Calculated properties

1. weberite Ca2Sb2O7: r²SCAN, Reuss's bound at 300 K r2SCAN-calculated K_Reuss at 300 K 149.2 GPa [observed: bulk modulus = 154.6 GPa (295 K, high-pressure X-ray diffraction to 9.23 GPa)]
2. TiVGeC (P63mc), (20-21) facet: r²SCAN E_surf 1.92 J m-2
3. Ba2Cd2As3 (C2/m), (001) surface: r²SCAN+rVV10 E_surf 0.78 J m-2
4. Hg2Zn2Te3Se (C2): r²SCAN+rVV10 maximum directional lattice thermal conductivity at 300 K from the Boltzmann transport equation with r2SCAN 0.99 W/mK
5. Ca3Si2P4 (P21/c): r²SCAN+rVV10 formation energy from the elements -1.05 eV/atom
6. Ag2HgSiSeS3 (Cm): r²SCANh (remark: without LO-TO splitting) highest phonon wavenumber at q = 0 (without LO–TO splitting) 510 cm⁻¹
7. CaIn2P2 (P63/mmc), temperature: 600, bands: hse06, carriers: holes, doping: 19: r²SCAN's bands fitted to HSE06's (with spin-orbit coupling) band-gap energy of the bands employed, from HSE06 with spin-orbit coupling (SOC) 1.16 eV
8. Zn4BeS5 (zinc beryllium sulfide) (I-4): r²SCAN formation energy from the elements -1.02 eV/atom
9. Mg2Fe3Al intermetallic (R-3m): r²SCAN maximum on-site magnetic moment 2.69 μ_B, μ0M 0.00 T, absolute spin polarisation at the Fermi level 0.00 %, energy change from FM to the most stable non-FM ordering -47 meV per magnetic atom
10. Ca3YPd4 intermetallic (P4/mmm): r²SCAN volume per atom 21.6 Å³ per atom
11. Zr3C2N (P-3m1): phonons alone in PBEsol, at 300 K electron mean free path λ (300 K) 14.0 nm
12. MnNi7 intermetallic (Fm-3m), (331) facet: r²SCAN E_surf 2.38 J m-2
13. Sr2SiO4 (Imma): Boltzmann equation in r²SCAN wave-like tunneling fraction of the lattice thermal conductivity at 300 K calculated with r2SCAN 21.17 %, highest-to-lowest directional ratio of lattice thermal conductivity κl at 300 K obtained by solving the BTE with r2SCAN force constants 1.67, lattice thermal conductivity along the least conductive direction at 300 K (BTE, r2SCAN) 1.75 W/mK, mean relative phonon linewidth at 300 K (r2SCAN) 3.9 %, BTE-calculated mean phonon thermal conductivity κph at 300 K using the r²SCAN functional 2.27 W/mK
14. SrHgAl (Imm2): r²SCAN theoretical bandgap 0.00 eV
15. MgRuSn4 intermetallic (I4/mcm): GGA-PBEsol calculated density 7.81 g cm⁻³, decomposition energy ΔEd (compound minus competing phases) -54 meV atom⁻¹, electronic DOS g(EF) 0.25 per eV per atom
16. Co3PdO6 (P2/m): r²SCAN calculated density 6.49 g cm⁻³, decomposition energy ΔEd (compound minus competing phases) 107 meV atom⁻¹, cohesive energy (E_coh) 4.55 eV/atom
17. MgNiAs2O7 (P21/c): Boltzmann equation in r²SCAN+U coherence fraction κC/κL at 300 K (r2SCAN+U, BTE) 18.10 %, mean fractional linewidth ⟨Γ/ω⟩ at T = 300 K from the r2SCAN+U phonon Boltzmann equation 2.37 %
18. Sr4Ti3O10 (strontium titanium oxide) (I4/mmm): HSE net magnetization 0.00 μ_B/atom
19. SiTe (Cmc21): Boltzmann equation in r²SCAN+rVV10 wave-like tunneling fraction of the lattice thermal conductivity at 300 K from the Boltzmann transport equation with r2SCAN 0.25 %, highest-to-lowest directional ratio of lattice thermal conductivity κl at 300 K obtained by solving the BTE with r2SCAN force constants 8.81, lattice thermal conductivity along the least conductive direction at 300 K (BTE, r2SCAN) 1.58 W/mK, mean ratio of phonon line width to phonon frequency at 300 K (DFT-BTE, r2SCAN) 0.77 %, BTE-calculated mean phonon thermal conductivity κph at 300 K using the r²SCAN functional 9.56 W/mK
20. MgHgTe2 (magnesium mercury telluride) (I-42d): r²SCAN+rVV10, from the elastic constants longitudinal sound velocity vl (polycrystalline average) 3.14 km/s, transverse elastic wave velocity vt of the polycrystalline material 1.49 km/s, elastic Debye temperature 152 K
21. Cu2InAlSe2S2 (P1): a fit to the RPA's screening (on r²SCAN's bands) inverse screening length 1.24 Å⁻¹
22. Sc3O4Cl (Cmcm): r²SCAN calculated density 3.53 g cm⁻³, decomposition energy ΔEd (compound minus competing phases) 25 meV atom⁻¹, cohesive energy (E_coh) 6.69 eV/atom
23. BaIn2As2 (barium indium arsenide) (P2/m): AMSET without the carriers' screening of phonons (r²SCAN's bands fitted to HSE06's, with spin-orbit coupling) polar optical phonon (POP) fraction of intrinsic electron scattering at 600 K 97 %, n-type power factor anisotropy at 600 K (AMSET, best-axis peak over worst-axis value at the same doping) 4.7, maximum n-type power factor along the best axis at 600 K (AMSET) 9.0 μW/(cm K²), AMSET n-type conductivity at 600 K for n = 10¹⁹ cm⁻³ 253 S/cm, μe (n = 10¹⁹ cm⁻³, 600 K, AMSET) 158 cm²/(V s)
24. Na2MnTeO6 (R3): HSE06 with independent particles Abbe number νd calculated with HSE06 bands 19.6, ion-clamped IPA dielectric constant computed on HSE06 bands 3.70, optical absorption coefficient at 193 nm (HSE06 bands) 52.85 per μm
25. Li10BaMg2 intermetallic (Fmmm), (010) facet: r²SCAN WF 2.92 eV
26. Bi2In2Te5 (bismuth indium telluride) (P-3m1): r²SCAN+rVV10 median-to-maximum ratio of the plasma frequencies along the three principal axes 1, solar-weighted absorptance of a planar surface 43 %, daylight transmittance at a film thickness of 10 nm 14 %, −Re(ε)/Im(ε) at a wavelength of 1550 nm 0.00, optical reflectivity at a wavelength of 1550 nm 43 %, absolute reflectance anisotropy between polarizations at 1550 nm 12 points
27. Fe2O3 (iron oxide) (Ia-3): r²SCAN+U volume per atom 10.4 Å³ per atom [observed: Fe2O3 (R-3c): volume = 10.09 Å³/atom (diffraction)]
28. CaY2Se2S2 (P2/m): r²SCAN+rVV10 net magnetization 0.00 μ_B/atom
29. GaSn2Bi intermetallic (I-42d): r²SCAN+rVV10 calculated density 6.44 g cm⁻³, decomposition energy ΔEd (compound minus competing phases) 52 meV atom⁻¹, cohesive energy (E_coh) 3.08 eV/atom, electronic DOS g(EF) 0.09 per eV per atom
30. Pt8Zn intermetallic (I4/mmm): r²SCAN volume per atom 15.1 Å³ per atom
31. CdGe2O5 (P-1): r²SCAN net magnetization 0.00 μ_B/atom
32. LiAsO3 (C2/c), temperature: 300: HSE largest eigenvalue of the κl tensor at 300 K (HSE06 + BTE) 6.47 W/mK, average isotopically pure lattice thermal conductivity at 300 K (BTE, HSE06) 4.43 W/mK, HSE06-BTE ratio of four-phonon to total scattering for heat-conducting modes at T = 300 K 19.1 %, κ-weighted median phonon MFP (HSE06, BTE, 300 K) 24.6 nm, a-axis lattice thermal conductivity at 300 K (BTE, HSE06) 3.61 W/mK, lattice contribution to the thermal conductivity along b at 300 K (Boltzmann transport, HSE06 hybrid functional) 3.28 W/mK